At the GGA-PBE level, Au$_3$RbS$_2$ (space group #12) (under uniaxial strain of -1.5% in the [010] direction) (remark: doubtful) shows a hole mass (harmonic mean over directions) of 0.385 m_e.

According to CHGNet 0.3.0 (machine-learned potential), HfN$_3$TaTi (space group #164) (under biaxial strain of -0.75% in the (0001) plane) has an energy relative to the unstrained cell of 0.725 meV/atom and a mean in-plane stress, positive in tension of -1.515 GPa.

At the PBE0 level, InO$_3$Sc (space group #194) (lattice fixed to that of InGaO$_3$) shows a calculated band gap of 5.08 eV.

According to PBEsol+D3, zincite (OZn) has a transverse speed of sound in a polycrystal of 2.705 km/s and an elastic Debye temperature of 401.1 K. As measured, it has a transverse speed of sound of 2.803 km/s (zincite, polycrystal, 298 K, 99% dense, ultrasonic interferometry) and a Debye temperature of 414 K (calorimetric, T→0 limit from published cryogenic heat capacities).

At the revPBE level, Ru$_2$TaTi (space group #225) (pressure: 6 GPa) shows a volume of 15.2 Å³/atom.

At the r²SCAN level, CuAu-I-type MnPt ((110)-plane biaxial strain: +1%, cell clamped out of plane) (remark: not the ground state) shows a net magnetic moment of 2.22 μB/atom.

According to GGA-PBEsol, As$_2$Ba$_2$Ca (space group #36) ((001)-plane biaxial strain: +3.6%, cell clamped out of plane) has a mean electron effective mass of 0.42 m_e.

At the LDA level, In4SeS3 (space group Pm) shows a mean electron effective mass of 0.20 m_e.